FeCrAsO5 (space group No. 15)
functional: PBE+U
formation enthalpy: -1.88 eV per atom

AuLiBrI (space group P3m1)
functional: PBE+D3(BJ)
CBM effective mass: 0.20 mₑ

InAl2N3 (space group No. 36), +1.5% strain applied along the [001] axis
functional: DFT (PBEsol)
E_strain: 1.877 meV/atom
applied uniaxial stress (σ > 0 for tension): 3.550 GPa

Si2CN4 (space group No. 41), (001)-plane biaxial strain: +2%
functional: DFT (PBE)
cell parameter a: 5.638 Å
cell parameter along the b axis: 14.29 Å
unit cell dimension c: 4.843 Å
density ρ: 2.115 g/cm^3
average nearest-neighbour interatomic distance: 1.513 Å
shortest bond length from Si to its first coordination sphere: 1.724 Å
lab value: Si2CN4 (Aea2): a = 5.44, b = 13.58, c = 4.81 Å (powder, diffraction, on the paper's own axes)

Cd6S5Se (space group P-4m2)
functional: PBE+D3(BJ)
volume per atom: 25.9 Å^3/atom

Ge3Si3N8 (space group No. 6), (100)-plane biaxial strain: -2.4%
functional: DFT (PBE)
volume per atom: 11.4 Å^3/atom

fcc Cu
functional: DFT (PBE)
volume per atom: 12.2 Å^3/atom
lab value: volume = 11.81 Å³/atom (diffraction)

Mg2SiO4 (space group I-42d)
functional: DFT (PBE)
density ρ: 2.884 g/cm^3
average nearest-neighbour interatomic distance: 1.750 Å
cell parameter a: 7.026 Å
unit cell dimension c: 6.564 Å
mean distance d_avg of the 4 nearest atoms from the Mg site: 1.997 Å
lab value: Mg2SiO4 (orthorhombic, Pnma): density = 3.21 g/cm³ (298 K)

In2SeS (space group No. 187)
functional: DFT-LDA
CBM effective mass: 0.08 mₑ

Mg7ZnO8 (space group No. 65)
functional: MACE-MPA-0 (machine-learned potential)
formation enthalpy: -2.66 eV per atom

K2CuMnF6 (space group No. 225)
functional: MACE-MPA-0 (machine-learned potential)
remark: without LO-TO splitting
highest optical phonon frequency at Γ: 386 1/cm

magnetite (Fe3O4) (space group Fd-3m), +2.4% biaxial strain in the (001) plane
functional: DFT-LDA
remark: not the ground state
DOS within ~0.4 eV of EF: 1.020 states/eV per atom
DOS spin polarization near EF: -30.11 %
maximum local spin moment: 3.486 Bohr magnetons
lab value: unstrained Fe3O4 (Fd-3m): ordered moment = 3.82 μB (single crystal, for Fe, 298 K, A (tetrahedral) site, 1.2% Ti, room temperature uncertain)

SnHfS4 (space group No. 65)
functional: DFT (PBEsol)
density ρ: 5.235 g/cm^3
average nearest-neighbour interatomic distance: 2.498 Å
cell parameter a: 8.452 Å
cell parameter along the b axis: 8.591 Å
unit cell dimension c: 3.717 Å
mean distance d_avg of the 3 nearest atoms from the S site: 2.529 Å

In2Ga2NAs3 (space group No. 160)
functional: PET-OMat-S (machine-learned potential)
volume per atom: 23.1 Å^3/atom

Ge4SnS3Te2 (space group No. 107)
functional: HSE06 hybrid DFT
calculated bandgap energy: 0.00 eV

Mg2ZrO4 (space group No. 227)
functional: DFT-LDA
calculated bandgap energy: 4.65 eV